First-principles data

* NiRh4 [I4/mmm, no. 139], neutral C at an interstitial site, 25 atoms/cell: AM05 average DOS within approximately ±0.4 eV of the Fermi level 1.410 states/eV per atom
* GaGeSb [R-3m, no. 166], neutral antisite Ga on the Sb sublattice, 24 atoms/cell: PBEsol average DOS within approximately ±0.4 eV of the Fermi level 0.226 states/eV per atom
* Rh4YGe2 [P42/mnm, no. 136], (001) slab, 7.7 Å thick film: r2SCAN WF 4.40 eV
* SrLaCo [Cmcm]: PBEsol lattice parameter a 3.916 angstrom, b 23.87 angstrom, c lattice constant 3.931 angstrom, crystal density 5.160 g/cm³, mean nearest-neighbour (NN) spacing 3.006 angstrom, minimum atomic pair distance r_min 2.336 angstrom
* TaMoTe4, Bi substituting for Te (site 2 of 4) in a sheet, 1 in 24: HSEsol (remark: doubtful) WF 5.05 eV
* Cu2Sr5O8 [I4/mmm, no. 139], neutral Sr vacancy (site 2 of 2), 45 atoms/cell: PBEsol (remark: doubtful: the moment doesn't fit the electron count, so bands are partly filled on this k-mesh) total spin moment per cell 1.704 Bohr magnetons, largest atomic spin magnetic moment 0.149 Bohr magnetons
* Ga8As5Sb3 [Pmm2, no. 25], As-site Te (site 1 of 4), substitution level 1/10: LDA theoretical electronic gap between occupied and empty levels 0.000 eV
* AlCu4 [P-3m1, no. 164], (0001) slab, 20.3 Å thick film: EAM (force field) surface energy per unit area 1.29 J/m^2
* Al8Fe4Nd [I4/mmm, no. 139], neutral Al vacancy (14-fold site), 26 atoms/cell: PBEsol+DMFT long-time d-shell moment in the paramagnet (maximum over sites) 1.154 Bohr magnetons, largest instantaneous d-electron local moment 2.000 Bohr magnetons
* GaZnNi [Pmmm, no. 47], neutral native Zn interstitial, 36 atoms/cell: r2SCAN maximum host-atom displacement 1.172 angstrom
* BiSn8Ba3 [P3m1, no. 156]: LDA average DOS within approximately ±0.4 eV of the Fermi level 0.482 states/eV per atom
* cesium tin fluoride (CsSnF3) [Pnma, no. 62], (010) slab, 4.5 Å thick film: LDA ionization potential 5.79 eV
* NiWO4 [P2/c], In substituting for Ni, 1 in 4: HSE06 (remark: not the ground state) theoretical largest energy gap near the Fermi level 3.278 eV, theoretical electronic gap between occupied and empty levels 0.000 eV, total spin moment per cell 5 Bohr magnetons, largest atomic spin magnetic moment 1.692 Bohr magnetons; vs experimental value: NiWO4 (P2/c): optical gap 3.0 eV (from a Tauc plot that assumes an indirect gap, at room temperature, by optical absorption, on a platelet of compacted powder)
* Sn6Ru4Gd [I-42m, no. 121], (001) slab, 9.8 Å thick film: PBEsol mean nearest-neighbour (NN) spacing 2.651 angstrom, film thickness (nucleus to nucleus) 8.858 angstrom, minimum atomic pair distance r_min 2.570 angstrom
* Ni2RhTa [Amm2, no. 38], neutral Ni vacancy (site 1 of 3), 32-atom cell, μi = μi(pure element): r2SCAN energy of formation 1.99 eV
* Ni2CoMoSi5 [I-4m2, no. 119]: HSE06 (remark: doubtful: it includes the strain energy of another functional's geometry) formation energy from the elements -0.24 eV atom⁻¹
* HfGe2 [Cmcm], (110) surface, 7.3 Å film: MACE-MPA-0 (machine-learned potential) surface energy per unit area 1.58 J/m^2
* Pd5Au4Ag2 [P-1], Li substituting for Ag, 1 in 6: r2SCAN substitution energy -0.96 eV
* ZnCa2O3 [Cmc21, no. 36]: LDA theoretical largest energy gap near the Fermi level 2.575 eV, theoretical electronic gap between occupied and empty levels 2.575 eV
* HgVO3 [P-1]: LDA+U theoretical bandgap energy 1.05 eV
* hafnium diantimonide (HfSb2) [P4/nmm, no. 129], neutral antisite Sb on the Hf sublattice, 24 atoms/cell: optB88-vdW average DOS within approximately ±0.4 eV of the Fermi level 0.389 states/eV per atom
* Pd2RuHf3 [P4/mmm, no. 123], (110) slab, 4.5 Å thick film: HSE06 (remark: doubtful: it includes the strain energy of another functional's geometry) surface energy per unit area 1.63 J/m^2
* Mg2In3MnS8 [R-3m], Ga substituting for Mg, 1 in 4: PBEsol average DOS within approximately ±0.4 eV of the Fermi level 0.145 states/eV per atom, spin polarisation of the electronic states near the Fermi level 77.38 %, total spin moment per cell 8.999 Bohr magnetons, largest atomic spin magnetic moment 4.125 Bohr magnetons
* Pt2B, (010) surface slab, approx. thickness 8 Å, Au instead of the outermost Pt: TM WF 4.74 eV